Compound; Space group; Method; Remark; Formation energy per atom [eV/atom]; measured
Cd2SnSe3S; P1; r2SCAN meta-GGA; -; -0.61; -
TaMo6; R-3m; DFT-LDA; doubtful: it includes the strain energy of another functional's geometry; -0.06; -
orthorhombic magnesium titanium nitride (MgTiN2); #62; DFT (PBEsol); -; -1.43; -
WPtNi; I4mm; HSE06 hybrid DFT; doubtful: it includes the strain energy of another functional's geometry; -0.08; -
orthorhombic intermetallic V2CrPd; #40; SevenNet-l3i5 (machine-learned potential); -; -0.10; -
tetragonal intermetallic SrRuGa; #129; HSE06 hybrid DFT; doubtful: it includes the strain energy of another functional's geometry; -0.36; -
orthorhombic intermetallic Ti2CoIr3; #31; DFT (PBEsol); -; -0.64; -
SrCaIrAuIn4; P1; r2SCAN meta-GGA; -; -0.59; -
NbPtGe; Pnma; HSE06 hybrid DFT; -; -0.69; -
orthorhombic hafnium titanium vanadium oxide (Hf2TiVO8); #44; DFT (PBEsol); -; -3.06; -
ScTi3Co8; R3m; DFT (PBEsol); -; -0.35; -
TiBi; P4/nmm; rev-vdW-DF2; -; -0.18; -
orthorhombic Sc8C4Sb2AsP; #44; DFT (PBEsol); -; -0.85; -
triclinic ordered Zr0.5Ti0.5Si2; #2; PET-OMat-S (machine-learned potential); -; -0.57; -
monoclinic barium calcium iron nitride (BaCaFeN2); #12; r2SCAN meta-GGA; not the ground state; -0.69; -
tetragonal gold silicide (Au4Si); #121; PET-MAD-S 1.6 (machine-learned potential); -; 0.00; -
orthorhombic scandium copper boride (ScCuB); #63; PET-MAD-S 1.6 (machine-learned potential); -; -0.54; -
orthorhombic ordered Mg0.25Cd0.625Hg0.125S; #42; vdW-DF2; -; -0.92; -
tetragonal ordered PbS0.2Se0.4Te0.4; #107; HSE06 hybrid DFT; -; -0.51; -
cubic barium disilicide; #212; HSE06 hybrid DFT; -; -0.39; BaSi2 (Pnma): formation enthalpy = -140 kJ/mol, or -0.484 eV/atom (powder, Knudsen effusion vapour pressures)
monoclinic Hf3S2SeTe3; #8; r2SCAN+D3(BJ); -; -1.36; -
triclinic ordered NbPtS2Te0.5Se1.5; #1; rev-vdW-DF2; doubtful: it relaxed to a cell whose proportions differ from the given one's by over 8%; -0.64; -
hexagonal intermetallic Pd2Sn; #189; PET-OMAD-S (machine-learned potential); -; -0.57; -
trigonal GeBiTe3; #162; r2SCAN+D3(BJ)-ATM; -; -0.19; -
tetragonal intermetallic MgMo4Ir5; #123; DFT (PBEsol); -; -0.31; -
monoclinic potassium copper hydride (KCuH2); #12; HSE06 hybrid DFT; doubtful: it includes the strain energy of another functional's geometry; -0.18; -
triclinic Zn3As2O8; #2; vdW-DF-cx; doubtful: it includes the strain energy of another functional's geometry; -1.46; -
orthorhombic intermetallic Ti2MoAl3; #65; r2SCAN meta-GGA; -; -0.39; -
Zr5ZnPb3; P63/mcm; DFT (PBEsol); -; -0.43; -
rhombohedral strontium tin lead hydride (Sr2SnPbH12); #148; RPA@r2SCAN; -; 0.10; -
monoclinic magnesium gallium germanide (Mg2GaGe); #11; SOGGA; doubtful: it includes the strain energy of another functional's geometry; -0.17; -
rhombohedral intermetallic Au2AgZn; #166; DFT (PBEsol); -; -0.10; -